How well do first-principles methods describe CeVO3 (Pm-3m)?

Lattice constant a. Calculations give 3.811 Å with PBEsol. Measurements give 3.9 Å (diffraction).

Volume. Calculations give 11.07 Å³/atom with PBEsol, 12.18 Å³/atom with PET-OMat-S (machine-learned potential) and 12.11 Å³/atom with MACE-MPA-0 (machine-learned potential). Experiment gives 11.86 Å³/atom (diffraction).